First-principles data

| formula | symmetry | case | method | remark | result | experimental value |
|---|---|---|---|---|---|---|
| SrAu₂P₄(001) surface | Fddd | - | DFT (r2SCAN) | - | surface energy per unit area 0.44 J/m^2 | - |
| HfPd₅Ge | P4/mmm | - | DFT (r2SCAN) | - | net magnetization 0.00 μB/atom | - |
| Zn₆Ti₃₆BN₂₄ | Cm | spin-restricted | DFT (r2SCAN) | - | volume 11.3 Å³/atom | - |
| Zr₈C₅ | R3̄m | - | DFT (r2SCAN) | - | G-modulus 101 GPa; Young's modulus (Y) 249 GPa | - |
| Hf₂₄ZrGe₇O₆₄ | P4̄2m | - | hybrid DFT (HSE06) | - | calculated band gap 6.36 eV | - |
| Cu₂GeSeS₂(011) surface | Imm2 | - | DFT (r2SCAN) | - | surface energy per unit area 0.41 J/m^2 | - |
| Bi₂GeSe₄ | R3m | - | r2SCAN+rVV10 | - | K0 35 GPa | - |
| SrMg₄Pd | Cmcm | - | DFT (r2SCAN) | - | E_f -0.28 eV atom⁻¹ | - |
| YZr₄N₅ | I4/m | - | DFT (r2SCAN) | - | E_f -1.93 eV atom⁻¹ | - |
| HgWO₄(110) surface | C2/c | - | DFT (r2SCAN) | may be polar | surface energy per unit area 0.97 J/m^2 | - |
| Mg₃FeO₄ | Pm3̄m | - | r2SCAN+U | - | density ρ 4.18 g/cm3; signed distance to the hull of all other phases (positive above) 19 meV per atom | - |
| Sr₃Mn₂O₆ | I4/mmm | - | DFT (r2SCAN) | - | G-modulus 81 GPa; Young's modulus (Y) 202 GPa | - |
| Sr8Y3Cu8Nb4O29(BO3) | P1 | - | r2SCAN+U | - | volume 12.4 Å³/atom | - |
| FeCoSi | Pnma | - | DFT (r2SCAN) | - | G-modulus 51 GPa; Young's modulus (Y) 141 GPa | - |
| Nb₅As₄(110) surface | I4/m | - | DFT (r2SCAN) | - | work function φ 4.10 eV | - |
| luzonite Cu₃AsS₄ | - | - | hybrid DFT (HSE06) | - | calculated smallest direct band-gap energy Eg,dir 0.88 eV; calculated band gap with SOC 0.71 eV | band gap = 1.2 eV |
| BaCa2MgSi2O8 | P-3 | - | hybrid DFT (HSE06) | - | calculated smallest direct band-gap energy Eg,dir 7.06 eV | - |
| Sr₂Pt₆Al | C2/m | - | r2SCAN+rVV10 | - | net magnetization 0.00 μB/atom | - |
| MnCo2Ga8 | P4/mmm | - | DFT (r2SCAN) | - | largest atomic magnetic moment 3.42 Bohr magnetons; μ0M 0.05 T; Fermi-level spin polarization magnitude 9 %; min(E_non-FM) − EFM -57 meV per magnetic atom | - |
| chalcopyrite CuBS₂ | - | - | a search for surface states (r2SCAN) | - | calculated intrusion of empty surface bands into the bulk gap 0.36 eV; calculated in-gap extent of occupied surface states above the bulk VBM 0.00 eV; calculated combined extension of occupied and unoccupied surface states into the gap 0.36 eV | - |
| MnPd₂Cd | I4/mmm | - | DFT (r2SCAN) | - | volume 15.9 Å³/atom | - |
| V2RuPt | I4/mmm | - | DFT (r2SCAN) | - | density ρ 11.93 g/cm3; signed distance to the hull of all other phases (positive above) 70 meV per atom; cohesive energy 5.76 eV atom⁻¹; total DOS at the Fermi energy 0.81 per eV per atom | - |
| HfAu2 | I4/mmm | compare: elements | DFT (LDA) | - | V0 (LDA) 17.51 Å³/atom; LDA-calculated formation enthalpy ΔHf at 0 K -0.638 eV atom⁻¹; largest atomic magnetic moment in the local density approximation 0.00 Bohr magnetons | - |
| Tl₃AsSe₄ | Pnma | - | hybrid DFT (HSE06) | - | calculated smallest direct band-gap energy Eg,dir 1.39 eV; calculated band gap with SOC 1.25 eV | - |